Computed values

Crystal	Space group	Method	Remark	Result	experiment
CsNaCoI<sub>4</sub>	I-4, #82	DFT-HSE06	-	largest atom-resolved magnetic moment 2.63 μ_B; saturation magnetisation μ_0M_s 0.10 T; magnetic energy difference ΔE = E<sub>other</sub> − E<sub>FM</sub> (lowest-energy other order) 0.0 meV per magnetic atom	-
NaFePO<sub>5</sub>	P1, #1	r2SCAN+U	-	largest atom-resolved magnetic moment 3.85 μ_B; saturation magnetisation μ_0M_s 0.00 T; magnetic energy difference ΔE = E<sub>other</sub> − E<sub>FM</sub> (lowest-energy other order) -36 meV per magnetic atom	-
ScWI6	Fm-3m	r2SCAN+rVV10	-	largest atom-resolved magnetic moment 1.96 μ_B; saturation magnetisation μ_0M_s 0.00 T; magnetic energy difference ΔE = E<sub>other</sub> − E<sub>FM</sub> (lowest-energy other order) -50 meV per magnetic atom	-
La<sub>2</sub>NiPtO<sub>6</sub>	R-3, #148	r2SCAN+U	-	largest atom-resolved magnetic moment 1.66 μ_B; saturation magnetisation μ_0M_s 0.00 T; magnetic energy difference ΔE = E<sub>other</sub> − E<sub>FM</sub> (lowest-energy other order) -9 meV per magnetic atom	-
CuMoF<sub>8</sub>	P2<sub>1</sub>, #4	r2SCAN+U	-	largest atom-resolved magnetic moment 0.73 μ_B; saturation magnetisation μ_0M_s 0.00 T; magnetic energy difference ΔE = E<sub>other</sub> − E<sub>FM</sub> (lowest-energy other order) -60 meV per magnetic atom	-
FePd3	P63/mmc	DFT-PBE	-	largest atom-resolved magnetic moment 3.34 μ_B; saturation magnetisation μ_0M_s 0.84 T; magnitude of the spin polarisation of the Fermi-level density of states 43 %; magnetic energy difference ΔE = E<sub>other</sub> − E<sub>FM</sub> (lowest-energy other order) 75 meV per magnetic atom	FePd3 (Pm-3m): saturation moment per atom 1.147 μB (experimental moment per unit cell); FePd3 (Pm-3m): ordered moment 3 μB (for Fe, atomically ordered, neutron diffraction)
Mn<sub>2</sub>FeIr<sub>4</sub>Ga	I4/mmm, #139	DFT-r2SCAN	-	largest atom-resolved magnetic moment 3.79 μ_B; saturation magnetisation μ_0M_s 0.00 T; magnitude of the spin polarisation of the Fermi-level density of states 0.0 %; magnetic energy difference ΔE = E<sub>other</sub> − E<sub>FM</sub> (lowest-energy other order) -27 meV per magnetic atom	-
CsTiF<sub>4</sub>	Pmna, #53	r2SCAN+U	-	largest atom-resolved magnetic moment 0.70 μ_B; saturation magnetisation μ_0M_s 0.00 T; magnetic energy difference ΔE = E<sub>other</sub> − E<sub>FM</sub> (lowest-energy other order) -19 meV per magnetic atom	-
Cs<sub>3</sub>Fe<sub>4</sub>(PO<sub>4</sub>)<sub>4</sub>	P1, #1	DFT-r2SCAN	the magnetic order is undecided	largest atom-resolved magnetic moment 3.55 μ_B; saturation magnetisation μ_0M_s 0.42 T; magnitude of the spin polarisation of the Fermi-level density of states 100 %	-
BaFe<sub>2</sub>TeSe<sub>2</sub>	Pm, #6	DFT-r2SCAN	-	largest atom-resolved magnetic moment 3.21 μ_B; magnetic energy difference ΔE = E<sub>other</sub> − E<sub>FM</sub> (lowest-energy other order) -158 meV per magnetic atom	-
Ti2NiSb6	I4/m	DFT-r2SCAN	-	largest atom-resolved magnetic moment 0.48 μ_B; saturation magnetisation μ_0M_s 0.04 T; magnitude of the spin polarisation of the Fermi-level density of states 9 %; magnetic energy difference ΔE = E<sub>other</sub> − E<sub>FM</sub> (lowest-energy other order) 3 meV per magnetic atom	-
YMnIn	Amm2	DFT-r2SCAN	the magnetic order is undecided	largest atom-resolved magnetic moment 4.20 μ_B; saturation magnetisation μ_0M_s 0.16 T; magnitude of the spin polarisation of the Fermi-level density of states 31 %; magnetic energy difference ΔE = E<sub>other</sub> − E<sub>FM</sub> (lowest-energy other order) -141 meV per magnetic atom	-